Relaxed structures from a DFT study of interstitial Ti in Si2CN4 (Aea2)

They can include metastable forms and reference structures, such as a clean host or a free molecule. Learned potentials proposed many of the starting structures, and made any amorphous part.

A periodic cell (C12N48Si24Ti), relaxed in r2SCAN with forces of up to 0.19 eV/Å left:
85
Lattice="10.9346 0 0 5.4673 -6.963 -7.2743 5.4673 6.963 -7.2743" pbc="T T T"
C 16.399 0.034 -14.364
C 10.962 0.023 -14.282
C 19.097 -0.076 -11.873
C 13.673 0.128 -11.893
N 18.87 1.111 -11.891
N 13.617 1.33 -11.892
N 19.322 -1.263 -11.805
N 13.719 -1.082 -11.83
N 15.742 -2.999 -11.394
Si 7.659 -4.178 -9.704
Si 13.154 -4.096 -9.719
Si 10.395 -2.866 -9.735
Si 15.885 -2.758 -9.694
Si 11.48 2.797 -9.727
Si 16.928 2.847 -9.713
Si 8.733 4.106 -9.718
Si 14.211 4.155 -9.679
N 10.835 -1.24 -9.607
C 10.971 -0.042 -9.585
N 11.131 1.154 -9.541
C 16.359 0.042 -9.405
N 16.488 1.239 -9.436
N 16.199 -1.15 -9.312
N 11.64 -3.807 -8.972
N 17.083 -3.771 -8.966
N 8.897 -3.207 -8.978
N 14.366 -3.185 -8.951
N 7.52 3.149 -8.952
N 12.996 3.153 -8.965
N 10.253 3.753 -8.97
N 15.731 3.839 -8.947
N 8.35 -1.027 -7.354
Si 6.03 -4.108 -7.28
Si 11.423 -4.106 -7.271
Si 14.181 -2.833 -7.27
Si 8.733 -2.654 -7.322
Si 7.711 2.832 -7.267
Si 13.117 2.797 -7.276
Si 10.426 4.176 -7.307
Si 15.864 4.169 -7.264
N 10.89 5.791 -7.101
N 5.708 -5.752 -6.994
N 10.984 -5.725 -7.032
N 13.778 -1.219 -7.02
C 13.617 -0.026 -7.03
N 13.468 1.171 -6.988
N 5.276 5.798 -6.96
N 8.172 1.292 -6.74
C 8.336 -0.009 -6.577
N 8.885 3.926 -6.554
N 12.975 -3.836 -6.543
N 7.523 -3.661 -6.544
N 15.703 -3.184 -6.536
N 10.258 -3.07 -6.546
N 6.159 3.185 -6.545
N 11.602 3.175 -6.535
N 14.346 3.763 -6.535
Si 13.097 -4.197 -4.857
Si 7.72 -4.01 -4.879
Si 4.906 -2.852 -4.864
Si 10.466 -2.639 -4.859
Si 6.041 2.801 -4.889
Si 11.364 2.8 -4.856
Si 14.166 4.065 -4.852
Si 8.758 4.308 -4.877
Ti 8.499 0.964 -4.761
C 5.58 -0.041 -4.654
C 10.311 0.006 -4.659
N 5.162 -1.159 -4.621
N 11.035 -1.063 -4.616
N 6.093 1.081 -4.615
N 10.522 1.321 -4.633
N 7.584 3.207 -4.155
N 11.604 -3.756 -4.114
N 6.185 -3.721 -4.114
N 3.421 -3.263 -4.112
N 8.895 -3.004 -4.104
N 12.937 3.074 -4.127
N 4.76 3.633 -4.12
N 8.117 1.183 -2.481
N 2.928 -1.223 -2.204
C 2.717 -0.037 -2.205
C 8.222 -0.005 -2.191
N 2.523 1.153 -2.135
N 8.306 -1.183 -1.983

A periodic cell (C12N48Si24Ti), relaxed in r2SCAN with forces of up to 0.22 eV/Å left:
85
Lattice="10.9346 0 0 5.4673 -6.963 -7.2743 5.4673 6.963 -7.2743" pbc="T T T"
C 10.948 0.02 -14.26
C 16.383 0.023 -14.331
C 19.068 -0.046 -11.873
C 13.67 0.076 -11.904
N 18.937 1.154 -11.873
N 13.612 1.277 -11.917
N 19.184 -1.248 -11.805
N 13.724 -1.132 -11.833
Si 7.635 -4.202 -9.708
Si 13.149 -4.153 -9.699
Si 10.388 -2.837 -9.721
Si 15.862 -2.796 -9.685
Si 11.483 2.818 -9.713
Si 16.919 2.824 -9.687
Si 8.734 4.107 -9.71
Si 14.193 4.238 -9.667
N 10.73 -1.202 -9.487
C 10.924 -0.01 -9.496
N 16.246 -1.186 -9.363
C 16.37 0.011 -9.434
N 11.108 1.181 -9.445
N 16.496 1.209 -9.437
N 11.624 -3.783 -8.965
N 17.07 -3.797 -8.955
N 8.877 -3.232 -8.974
N 14.346 -3.169 -8.951
N 12.995 3.172 -8.959
N 10.251 3.776 -8.957
N 7.535 3.094 -8.944
N 15.731 3.822 -8.947
Si 5.983 -4.119 -7.263
Si 11.466 -4.134 -7.284
Si 8.742 -2.826 -7.318
Si 14.187 -2.81 -7.271
Si 13.122 2.817 -7.282
Si 7.657 2.856 -7.251
Si 10.403 4.171 -7.295
Si 15.844 4.187 -7.272
N 8.438 -1.126 -7.228
N 5.689 -5.755 -6.975
N 11.037 -5.741 -7.019
N 13.732 -1.202 -7.049
C 8.236 0.037 -7.044
C 13.606 -0.005 -7.033
N 13.447 1.189 -6.964
N 10.773 5.791 -7.022
N 5.296 5.793 -6.918
N 8.077 1.223 -6.726
N 12.979 -3.803 -6.526
N 7.501 -3.693 -6.524
N 15.7 -3.157 -6.529
N 10.249 -3.14 -6.538
N 6.133 3.198 -6.537
N 11.597 3.186 -6.533
N 8.876 3.844 -6.532
N 14.337 3.778 -6.523
Si 10.423 -2.806 -4.851
Si 4.959 -2.723 -4.851
Si 5.96 2.817 -4.866
Si 11.384 2.837 -4.866
Si 14.143 4.108 -4.853
Si 8.72 4.243 -4.859
Si 13.151 -4.163 -4.849
Si 7.686 -4.063 -4.846
N 10.867 -1.154 -4.652
N 5.204 -1.093 -4.678
C 10.815 0.044 -4.666
C 6.052 -0.139 -4.611
N 5.891 1.173 -4.575
N 10.657 1.264 -4.644
Ti 7.902 0.874 -4.453
N 6.165 -3.768 -4.106
N 11.63 -3.773 -4.093
N 3.438 -3.201 -4.105
N 8.898 -3.076 -4.102
N 12.93 3.081 -4.122
N 7.529 3.194 -4.139
N 4.737 3.759 -4.113
N 10.238 3.887 -4.108
C 8.204 -0.107 -2.669
N 8.074 1.184 -2.422
C 2.677 -0.059 -2.175
N 2.508 1.135 -2.156
N 2.82 -1.255 -2.12
N 8.413 -1.14 -1.943

A periodic cell (C12N48Si24Ti, charge -2), relaxed in r2SCAN with forces of up to 0.36 eV/Å left:
85
Lattice="10.9346 0 0 5.4673 -6.963 -7.2743 5.4673 6.963 -7.2743" pbc="T T T"
C 16.403 0.019 -14.36
C 10.923 0.042 -14.299
N 13.728 -1.093 -11.885
C 19.066 -0.029 -11.883
C 13.67 0.113 -11.947
N 18.906 1.171 -11.88
N 13.607 1.312 -11.948
N 19.22 -1.231 -11.831
N 15.71 -3.003 -11.409
Si 7.627 -4.162 -9.721
Si 13.146 -4.161 -9.729
Si 10.377 -2.856 -9.744
Si 15.845 -2.755 -9.713
Si 11.479 2.81 -9.735
Si 16.907 2.884 -9.726
Si 8.729 4.125 -9.725
Si 14.169 4.26 -9.706
N 10.799 -1.222 -9.598
C 10.951 -0.027 -9.551
C 16.336 0.059 -9.463
N 11.122 1.167 -9.475
N 16.481 1.253 -9.518
N 16.168 -1.132 -9.358
N 11.617 -3.795 -8.984
N 17.059 -3.749 -8.977
N 8.866 -3.191 -8.993
N 14.337 -3.163 -8.97
N 7.515 3.142 -8.965
N 12.984 3.172 -8.976
N 10.244 3.767 -8.979
N 15.705 3.852 -8.96
Si 5.993 -4.086 -7.288
Si 11.434 -4.113 -7.292
Si 14.178 -2.814 -7.291
Si 8.719 -2.675 -7.32
N 8.397 -1.044 -7.292
Si 7.668 2.804 -7.263
Si 13.099 2.821 -7.296
Si 10.396 4.16 -7.31
Si 15.832 4.192 -7.284
N 13.748 -1.198 -7.064
C 13.611 -0.002 -7.053
N 10.814 5.782 -7.071
N 5.672 -5.734 -7.031
N 11.045 -5.744 -7.031
N 13.47 1.195 -7.003
N 5.257 5.816 -6.943
N 8.069 1.259 -6.723
N 7.499 -3.677 -6.558
N 10.238 -3.118 -6.564
N 6.124 3.213 -6.561
N 8.86 3.892 -6.567
N 12.969 -3.8 -6.548
N 15.691 -3.151 -6.547
C 8.246 -0.021 -6.543
N 11.574 3.159 -6.546
N 14.315 3.789 -6.541
Si 13.127 -4.123 -4.862
Si 7.697 -4.022 -4.884
Si 4.98 -2.723 -4.873
Si 10.418 -2.65 -4.886
Si 5.988 2.797 -4.896
Si 11.295 2.76 -4.869
Si 14.119 4.089 -4.863
Si 8.719 4.275 -4.891
N 5.359 -1.123 -4.694
N 10.885 -1.041 -4.707
C 6.158 -0.132 -4.676
C 10.168 0.027 -4.698
Ti 8.183 0.993 -4.594
N 6.005 1.153 -4.615
N 10.385 1.323 -4.648
N 7.527 3.258 -4.152
N 6.16 -3.788 -4.13
N 11.621 -3.697 -4.121
N 3.444 -3.172 -4.128
N 8.892 -3.061 -4.122
N 12.891 3.074 -4.144
N 4.72 3.703 -4.135
C 8.222 -0.086 -2.728
N 8.09 1.192 -2.455
N 2.884 -1.213 -2.151
C 2.688 -0.024 -2.192
N 2.49 1.166 -2.148
N 8.324 -1.131 -1.993

A periodic cell (C12N48Si24Ti, charge -3, atomic moments summing to 0.7 μB), relaxed in r2SCAN with forces of up to 0.23 eV/Å left:
85
Lattice="10.9346 0 0 5.4673 -6.963 -7.2743 5.4673 6.963 -7.2743" pbc="T T T"
C 10.959 -0.007 -14.337
C 16.405 0.019 -14.285
C 13.623 -0.059 -11.875
C 19.155 0.065 -11.912
N 13.451 1.139 -11.87
N 19.094 1.266 -11.927
N 13.789 -1.258 -11.826
N 19.21 -1.142 -11.837
Si 7.688 -4.226 -9.7
Si 13.118 -4.186 -9.695
Si 15.865 -2.877 -9.724
Si 10.391 -2.795 -9.688
Si 11.473 2.849 -9.704
Si 16.977 2.79 -9.711
Si 14.224 4.095 -9.698
Si 8.736 4.231 -9.679
N 16.271 -1.234 -9.581
C 16.425 -0.04 -9.523
N 11.068 1.208 -9.503
C 10.898 0.018 -9.434
N 16.605 1.152 -9.439
N 10.699 -1.168 -9.321
N 17.102 -3.798 -8.952
N 14.36 -3.231 -8.964
N 11.617 -3.763 -8.944
N 8.89 -3.222 -8.944
N 7.547 3.145 -8.947
N 13.006 3.124 -8.945
N 15.743 3.741 -8.948
N 10.263 3.795 -8.935
Si 5.98 -4.133 -7.269
Si 11.483 -4.106 -7.256
Si 8.731 -2.849 -7.27
Si 14.199 -2.682 -7.298
N 13.867 -1.055 -7.3
Si 7.655 2.794 -7.264
Si 15.888 4.128 -7.274
Si 10.398 4.159 -7.264
Si 13.178 2.758 -7.24
N 8.288 -1.23 -7.073
N 5.583 -5.768 -7.013
N 11.145 -5.755 -7.007
C 8.162 -0.033 -7.041
N 8.027 1.165 -6.981
N 5.384 5.754 -7.04
N 10.748 5.792 -6.938
N 13.61 1.236 -6.735
N 7.516 -3.822 -6.519
N 12.992 -3.709 -6.529
N 10.243 -3.175 -6.511
N 15.716 -3.145 -6.536
C 13.663 -0.06 -6.499
N 6.135 3.134 -6.507
N 11.639 3.21 -6.547
N 8.882 3.75 -6.516
N 14.352 3.868 -6.537
Si 13.184 -4.058 -4.856
Si 4.97 -2.657 -4.861
Si 11.477 2.749 -4.89
Si 14.21 4.217 -4.855
Si 7.673 -4.153 -4.835
Si 10.458 -2.728 -4.83
Si 5.858 2.706 -4.826
Si 8.69 4.057 -4.837
N 5.438 -1.051 -4.676
C 4.687 0.012 -4.71
N 11.389 1.122 -4.667
N 10.768 -1.127 -4.616
C 11.635 -0.165 -4.565
Ti 13.607 0.856 -4.555
N 4.961 1.3 -4.59
N 11.646 -3.818 -4.11
N 6.167 -3.726 -4.102
N 8.932 -3.228 -4.095
N 3.449 -3.099 -4.096
N 7.458 3.064 -4.112
N 13.026 3.181 -4.131
N 10.223 3.686 -4.115
N 4.811 3.932 -4.11
C 2.824 -0.125 -2.694
N 2.569 1.129 -2.36
C 8.176 -0.051 -2.173
N 8.379 -1.239 -2.13
N 7.968 1.137 -2.121
N 2.915 -1.167 -1.932

A periodic cell (C12N48Si24Ti, charge +1, atomic moments summing to 0.8 μB), relaxed in r2SCAN with forces of up to 0.16 eV/Å left:
85
Lattice="10.9346 0 0 5.4673 -6.963 -7.2743 5.4673 6.963 -7.2743" pbc="T T T"
C 10.981 -0.011 -14.264
C 16.389 0.033 -14.314
C 19.113 -0.021 -11.887
C 13.72 0.096 -11.858
N 18.929 1.167 -11.924
N 13.56 1.284 -11.889
N 19.301 -1.21 -11.791
N 13.892 -1.101 -11.76
Si 7.643 -4.19 -9.703
Si 13.108 -4.071 -9.683
Si 15.859 -2.866 -9.705
Si 10.364 -2.823 -9.706
Si 11.446 2.826 -9.692
Si 16.904 2.76 -9.687
Si 8.683 4.107 -9.684
Si 14.206 4.162 -9.672
N 16.312 -1.251 -9.607
N 10.763 -1.202 -9.483
C 16.398 -0.051 -9.51
C 10.931 -0.005 -9.489
N 16.497 1.144 -9.367
N 11.104 1.188 -9.44
N 8.852 -3.191 -8.957
N 12.963 3.213 -8.954
N 11.596 -3.79 -8.95
N 17.057 -3.841 -8.94
N 14.335 -3.153 -8.932
N 7.509 3.067 -8.925
N 10.216 3.785 -8.945
N 15.715 3.777 -8.937
Si 11.427 -4.109 -7.255
Si 8.719 -2.799 -7.294
Si 14.171 -2.787 -7.251
Si 13.117 2.841 -7.278
Si 15.859 4.148 -7.263
Si 10.388 4.189 -7.282
Si 5.978 -4.145 -7.248
N 8.354 -1.101 -7.167
Si 7.66 2.833 -7.236
N 11.068 -5.736 -7.016
N 13.858 -1.153 -7.038
C 13.653 0.032 -7.03
N 13.471 1.224 -6.979
N 5.363 5.754 -6.978
N 10.787 5.798 -7.007
N 5.676 -5.779 -6.939
C 8.277 0.062 -6.924
N 8.206 1.271 -6.614
N 12.944 -3.754 -6.516
N 7.478 -3.686 -6.511
N 15.679 -3.187 -6.511
N 10.207 -3.144 -6.517
N 6.122 3.134 -6.522
N 11.598 3.207 -6.536
N 14.334 3.811 -6.523
N 8.841 3.894 -6.541
Si 11.469 2.764 -4.882
Si 8.712 4.267 -4.867
Si 13.082 -4.164 -4.842
Si 7.663 -4.052 -4.838
Si 4.878 -2.832 -4.833
Si 10.428 -2.74 -4.827
Si 5.967 2.798 -4.848
Si 14.168 4.139 -4.843
N 11.051 -1.194 -4.676
N 5.176 -1.176 -4.579
C 10.441 -0.07 -4.643
C 5.488 -0.018 -4.584
N 10.945 1.183 -4.637
N 5.86 1.138 -4.526
Ti 9.011 1.401 -4.514
N 11.564 -3.844 -4.087
N 6.137 -3.749 -4.089
N 3.381 -3.223 -4.081
N 8.858 -3.055 -4.088
N 7.505 3.225 -4.123
N 12.947 3.162 -4.102
N 10.149 3.642 -4.1
N 4.746 3.728 -4.096
N 8.2 1.244 -2.468
C 2.677 -0.05 -2.185
C 8.29 0.03 -2.24
N 2.586 1.155 -2.191
N 2.78 -1.251 -2.106
N 8.39 -1.14 -2.014

A periodic cell (C12N48Si24Ti, charge +1, atomic moments summing to 0.9 μB), relaxed in r2SCAN with forces of up to 0.43 eV/Å left:
85
Lattice="10.9346 0 0 5.4673 -6.963 -7.2743 5.4673 6.963 -7.2743" pbc="T T T"
C 10.99 -0.049 -14.309
C 16.262 -0.035 -13.811
Ti 16.21 0.952 -12.006
N 13.677 -1.167 -11.853
N 19.429 -1.179 -11.897
C 19.013 -0.062 -11.928
C 13.78 0.03 -11.932
N 18.515 1.068 -11.886
N 13.956 1.257 -11.912
N 16.436 1.181 -9.759
Si 7.66 -4.189 -9.741
Si 13.134 -4.162 -9.707
Si 10.4 -2.882 -9.725
Si 15.859 -2.855 -9.696
Si 11.469 2.769 -9.708
Si 16.917 2.857 -9.729
Si 8.738 4.084 -9.747
Si 14.188 4.169 -9.702
N 10.774 -1.253 -9.485
C 10.954 -0.061 -9.492
C 16.372 -0.019 -9.497
N 11.137 1.131 -9.452
N 16.275 -1.204 -9.364
N 11.604 -3.856 -8.965
N 17.076 -3.833 -8.976
N 8.875 -3.219 -8.984
N 14.334 -3.145 -8.969
N 7.496 3.129 -8.991
N 12.988 3.158 -8.982
N 10.235 3.74 -8.986
N 15.71 3.772 -8.964
Si 6.013 -4.19 -7.292
Si 11.428 -4.153 -7.276
Si 8.718 -2.805 -7.322
Si 14.202 -2.81 -7.282
Si 7.697 2.821 -7.296
Si 13.107 2.833 -7.293
Si 15.888 4.109 -7.281
Si 10.405 4.292 -7.336
N 10.726 5.936 -7.347
N 8.252 -1.2 -7.085
C 8.199 0.005 -7.093
N 8.132 1.209 -7.052
N 5.678 -5.816 -6.98
N 13.858 -1.183 -6.985
C 13.637 0.004 -7.021
N 13.421 1.191 -7.002
N 5.379 5.718 -7.013
N 10.974 -5.685 -6.694
N 7.534 -3.811 -6.553
N 12.981 -3.801 -6.563
N 15.723 -3.216 -6.559
N 10.255 -3.061 -6.571
N 6.157 3.102 -6.554
N 11.611 3.284 -6.559
N 14.363 3.766 -6.551
N 8.871 3.857 -6.564
Si 13.111 -4.18 -4.907
Si 7.732 -4.123 -4.878
Si 4.958 -2.911 -4.874
Si 10.389 -2.695 -4.898
Si 6.01 2.73 -4.874
Si 11.435 2.908 -4.901
Si 14.226 4.096 -4.879
Si 8.688 4.153 -4.883
N 10.863 -1.118 -4.565
C 5.489 -0.098 -4.606
C 10.935 0.089 -4.625
N 5.699 1.09 -4.612
N 11.013 1.29 -4.621
N 5.278 -1.286 -4.549
N 11.556 -3.807 -4.177
N 6.186 -3.902 -4.137
N 3.442 -3.342 -4.131
N 8.882 -3.075 -4.127
N 7.512 3.153 -4.118
N 12.951 3.224 -4.125
N 4.78 3.696 -4.125
N 10.232 3.903 -4.122
N 2.823 -1.261 -2.321
C 2.702 -0.06 -2.313
N 2.549 1.137 -2.273
C 8.237 0.006 -2.15
N 8.114 1.203 -2.16
N 8.393 -1.187 -2.076

A periodic cell (C24N96Si48Ti, charge +3, atomic moments summing to 0.9 μB), relaxed in r2SCAN:
169
Lattice="0 -13.9259 0 0 0 -14.5487 10.9346 -6.963 -7.2743" pbc="T T T"
N 10.246 -17.068 -21.081
Si 7.66 -18.016 -19.409
Si 10.396 -16.723 -19.392
Si 8.757 -9.719 -19.4
C 10.917 -13.914 -19.24
N 8.436 -8.086 -19.171
C 8.232 -6.897 -19.175
N 10.83 -15.11 -19.132
N 8.053 -5.708 -19.131
N 8.877 -17.047 -18.658
N 7.539 -10.694 -18.672
N 10.279 -10.097 -18.659
Si 8.717 -16.708 -16.977
Si 7.702 -11.079 -17.002
Si 4.936 -9.793 -16.986
Si 10.423 -9.76 -16.965
Si 6.003 -4.161 -17.001
N 8.295 -15.102 -16.671
C 8.196 -13.9 -16.739
N 8.081 -12.7 -16.737
N 5.199 -8.155 -16.653
N 10.848 -8.151 -16.703
C 5.401 -6.966 -16.719
N 5.58 -5.771 -16.713
N 7.505 -17.708 -16.241
N 10.24 -17.062 -16.242
N 6.174 -10.749 -16.248
N 3.436 -10.277 -16.229
N 8.896 -10.097 -16.238
N 4.777 -3.16 -16.242
Si 7.67 -18.05 -14.565
Si 4.92 -16.735 -14.581
Si 10.404 -16.718 -14.562
Si 0.497 -11.056 -14.563
Si 6.045 -11.116 -14.584
Si 3.269 -9.923 -14.561
Si 8.738 -9.752 -14.557
Si 2.193 -4.349 -14.59
C 0.024 -13.912 -14.396
C 5.189 -13.906 -14.382
N 5.661 -12.816 -14.381
N 0.205 -1.223 -14.396
N 10.759 -15.102 -14.268
N 4.615 -15.017 -14.335
C 10.913 -13.907 -14.286
N 0.035 -12.731 -14.335
N 2.835 -8.308 -14.293
N 8.323 -8.137 -14.274
C 2.683 -7.121 -14.285
C 8.124 -6.948 -14.293
Ti 2.289 -1.486 -14.309
N 2.52 -5.922 -14.207
N 7.901 -5.761 -14.247
N 6.165 -17.567 -13.798
N 8.892 -17.107 -13.811
N 2.04 -10.903 -13.807
N 7.532 -10.768 -13.817
N 4.775 -10.25 -13.806
N 10.253 -10.102 -13.812
N 0.788 -3.677 -13.802
N 3.377 -3.263 -13.826
N 2.661 -15.226 -12.231
Si 8.732 -16.739 -12.137
Si 2.177 -11.121 -12.1
Si 7.692 -11.1 -12.128
Si 4.942 -9.799 -12.142
Si 10.419 -9.767 -12.136
Si 0.521 -4.14 -12.114
Si 6.007 -4.124 -12.134
Si 3.254 -2.951 -12.078
C 2.603 -14.008 -11.969
N 5.235 -8.14 -11.975
C 5.41 -6.946 -11.996
N 0.073 -5.749 -12.039
N 5.56 -5.745 -11.986
N 8.349 -15.118 -11.864
C 8.206 -13.92 -11.889
N 8.048 -12.725 -11.856
N 2.502 -12.832 -11.833
N 10.842 -8.165 -11.812
N 7.507 -17.708 -11.382
N 10.246 -17.117 -11.395
N 0.667 -10.771 -11.383
N 6.176 -10.723 -11.384
N 3.431 -10.208 -11.391
N 8.899 -10.112 -11.389
N 4.774 -3.154 -11.378
N 2.045 -3.873 -11.349
Si 7.66 -18.06 -9.702
Si 10.399 -16.772 -9.727
Si 4.927 -16.721 -9.682
Si 0.51 -11.095 -9.685
Si 6.022 -11.082 -9.703
Si 3.268 -9.801 -9.711
Si 8.757 -9.754 -9.717
Si 2.199 -4.188 -9.648
N 5.247 -15.084 -9.484
C 0.006 -13.912 -9.451
C 5.466 -13.897 -9.484
N 2.88 -8.178 -9.519
C 2.731 -6.987 -9.464
N 10.845 -15.177 -9.42
N 0.114 -12.712 -9.428
N 5.667 -12.711 -9.445
N 8.504 -8.124 -9.361
C 8.245 -6.945 -9.445
N 2.581 -5.794 -9.361
N 8.013 -5.764 -9.449
N 6.151 -17.68 -8.953
N 8.895 -17.105 -8.957
N 2.046 -10.763 -8.971
N 7.535 -10.699 -8.962
N 10.282 -10.165 -8.976
N 4.787 -10.13 -8.969
N 0.674 -3.807 -8.954
N 3.408 -3.168 -8.96
Si 8.72 -16.691 -7.293
Si 2.209 -11.098 -7.288
Si 7.689 -11.056 -7.288
Si 10.415 -9.808 -7.325
Si 4.943 -9.745 -7.295
Si 0.519 -4.142 -7.271
Si 5.992 -4.111 -7.27
Si 3.252 -2.794 -7.28
N 8.391 -15.057 -7.052
C 8.245 -13.86 -7.054
N 2.861 -15.107 -7.013
C 2.722 -13.91 -7.036
N 2.582 -12.714 -6.995
N 8.115 -12.661 -6.997
N 5.306 -8.119 -7.045
C 5.467 -6.925 -7.047
N 0.127 -5.749 -6.963
N 5.634 -5.731 -6.99
N 0.689 -10.732 -6.553
N 7.51 -17.653 -6.533
N 6.18 -10.698 -6.541
N 3.43 -10.123 -6.547
N 8.932 -10.064 -6.543
N 2.045 -3.781 -6.541
N 4.773 -3.134 -6.528
Si 4.924 -16.696 -4.855
Si 0.526 -11.111 -4.892
Si 6.022 -11.071 -4.871
Si 3.273 -9.764 -4.874
Si 2.202 -4.158 -4.878
C 0.03 -13.93 -4.612
C 5.467 -13.887 -4.601
N 0.17 -12.733 -4.601
N 5.666 -12.699 -4.599
N 2.868 -8.156 -4.576
C 2.748 -6.957 -4.609
N 2.631 -5.756 -4.568
N 5.254 -15.075 -4.523
N 6.138 -17.68 -4.112
N 2.052 -10.762 -4.136
N 4.788 -10.123 -4.113
N 0.684 -3.815 -4.119
N 3.39 -3.137 -4.112
Si 2.187 -11.124 -2.486
Si 0.517 -4.22 -2.468
Si 3.246 -2.902 -2.445
N 2.512 -12.846 -2.3
C 2.622 -14.021 -2.179
C 0.008 -7.016 -2.181
N 0.116 -5.814 -2.135
N 2.677 -15.237 -1.88
N 0.688 -10.805 -1.694
N 2.062 -3.918 -1.693

A periodic cell (C24N96Si48Ti, charge +3, atomic moments summing to 0.9 μB), relaxed in r2SCAN:
169
Lattice="0 -13.9259 0 0 0 -14.5487 10.9346 -6.963 -7.2743" pbc="T T T"
N 10.838 -8.179 -21.689
N 10.222 -17.126 -21.08
Si 7.642 -18.099 -19.415
Si 10.376 -16.769 -19.4
Si 8.737 -9.793 -19.399
C 10.931 -13.954 -19.181
N 10.73 -15.14 -19.14
N 8.378 -8.164 -19.143
C 8.153 -6.982 -19.141
N 7.899 -5.802 -19.059
N 8.862 -17.151 -18.66
N 7.503 -10.75 -18.654
N 10.245 -10.172 -18.65
Si 8.709 -16.798 -16.985
Si 7.678 -11.164 -16.99
Si 4.966 -9.836 -16.987
Si 10.405 -9.817 -16.968
Si 5.985 -4.123 -17.024
N 5.433 -8.163 -16.757
C 5.442 -6.982 -16.819
N 5.261 -5.745 -16.819
N 8.284 -15.192 -16.688
C 8.154 -13.994 -16.747
N 8.008 -12.797 -16.747
N 10.764 -8.198 -16.687
C 10.931 -7.005 -16.745
N 7.466 -17.791 -16.24
N 10.216 -17.161 -16.239
N 6.15 -10.79 -16.23
N 8.886 -10.201 -16.23
N 3.422 -9.986 -16.232
N 4.671 -3.297 -16.227
N 2.802 -5.662 -14.653
Si 10.375 -16.785 -14.57
Si 0.519 -11.087 -14.566
Si 8.738 -9.837 -14.558
Si 7.64 -18.135 -14.549
Si 4.942 -16.753 -14.54
N 5.39 -15.144 -14.478
Si 6.002 -11.133 -14.541
Si 3.285 -9.769 -14.523
Si 2.208 -4.011 -14.499
C 0.051 -13.94 -14.421
C 5.483 -13.943 -14.393
N 0.224 -12.746 -14.398
C 2.862 -6.88 -14.392
N 10.732 -15.158 -14.296
C 10.93 -13.97 -14.299
N 5.572 -12.747 -14.274
N 8.35 -8.219 -14.277
N 2.966 -8.056 -14.256
C 8.167 -7.03 -14.323
N 7.96 -5.842 -14.322
N 6.118 -17.757 -13.809
N 8.859 -17.162 -13.821
N 7.519 -10.807 -13.807
N 2.03 -10.679 -13.814
N 10.259 -10.177 -13.81
N 4.795 -10.123 -13.806
N 0.687 -3.808 -13.801
N 3.418 -3.088 -13.772
Si 8.695 -16.775 -12.152
Si 10.395 -9.769 -12.15
Si 2.192 -11.088 -12.135
Si 7.68 -11.146 -12.125
Si 4.952 -9.797 -12.108
Si 0.535 -4.167 -12.105
Si 5.974 -4.169 -12.114
Si 3.265 -2.775 -12.07
N 8.314 -15.154 -11.892
C 8.201 -13.953 -11.89
C 2.733 -13.903 -11.888
N 2.583 -12.711 -11.947
N 5.35 -8.18 -11.852
N 10.821 -8.159 -11.865
C 5.457 -6.98 -11.874
N 0.216 -5.804 -11.91
N 5.548 -5.777 -11.852
N 2.885 -15.095 -11.781
N 8.104 -12.752 -11.818
N 7.501 -17.756 -11.387
N 10.223 -17.104 -11.396
N 0.674 -10.761 -11.392
N 6.158 -10.792 -11.39
N 3.416 -10.128 -11.394
N 8.892 -10.145 -11.39
N 2.055 -3.794 -11.383
N 4.79 -3.158 -11.377
Si 7.661 -18.1 -9.706
Si 4.945 -16.75 -9.693
Si 10.353 -16.733 -9.733
Si 0.519 -11.147 -9.719
Si 5.995 -11.137 -9.71
Si 3.252 -9.793 -9.71
Si 8.728 -9.802 -9.715
Si 2.21 -4.171 -9.703
N 10.732 -15.032 -9.533
N 0.16 -12.774 -9.469
C 2.741 -6.982 -9.46
N 5.336 -15.143 -9.386
C 5.485 -13.948 -9.434
N 5.64 -12.753 -9.416
N 2.88 -8.178 -9.413
N 8.495 -8.165 -9.398
C 8.275 -6.978 -9.443
N 2.603 -5.785 -9.443
N 8.08 -5.788 -9.423
N 6.145 -17.754 -8.96
N 8.866 -17.081 -8.967
N 2.033 -10.77 -8.97
N 7.506 -10.746 -8.961
N 4.773 -10.163 -8.976
N 0.689 -3.832 -8.951
N 3.418 -3.184 -8.965
N 10.232 -10.285 -8.947
Si 8.707 -16.75 -7.277
Si 2.188 -11.129 -7.297
Si 7.667 -11.113 -7.287
Si 4.936 -9.783 -7.314
Si 10.39 -9.801 -7.284
Si 0.538 -4.198 -7.278
Si 5.98 -4.163 -7.284
Si 3.261 -2.81 -7.301
N 2.833 -15.138 -6.988
N 8.345 -15.127 -7
C 2.715 -13.937 -7.032
C 8.192 -13.932 -7.037
N 2.595 -12.738 -7.002
N 8.054 -12.733 -7.015
N 5.292 -8.161 -7.022
C 5.436 -6.965 -7.035
N 5.563 -5.767 -6.962
N 0.207 -5.819 -6.947
N 3.41 -10.134 -6.558
N 7.5 -17.738 -6.538
N 0.673 -10.771 -6.536
N 6.151 -10.74 -6.544
N 8.89 -10.143 -6.531
N 2.072 -3.831 -6.536
N 4.779 -3.154 -6.543
Si 4.947 -16.674 -4.893
Si 0.525 -11.1 -4.86
Si 5.999 -11.084 -4.876
Si 3.275 -9.77 -4.907
Si 2.217 -4.066 -4.867
N 2.95 -8.047 -4.721
N 5.351 -15.079 -4.565
C 0.062 -13.927 -4.593
C 5.457 -13.878 -4.607
N 5.552 -12.679 -4.569
C 2.842 -6.872 -4.599
N 0.261 -12.737 -4.524
N 2.789 -5.656 -4.3
N 6.116 -17.691 -4.125
N 2.026 -10.619 -4.103
N 4.775 -10.09 -4.117
N 0.686 -3.807 -4.117
N 3.401 -3.047 -4.118
Si 0.543 -4.154 -2.454
Si 3.27 -2.615 -2.467
Si 2.192 -10.965 -2.434
C 0.274 -6.981 -2.255
C 2.782 -13.767 -2.159
N 2.621 -12.581 -2.161
N 0.85 -5.871 -2.205
Ti 3.179 -5.471 -2.18
N 2.955 -14.965 -2.087
N 0.686 -10.636 -1.68
N 2.085 -3.696 -1.699
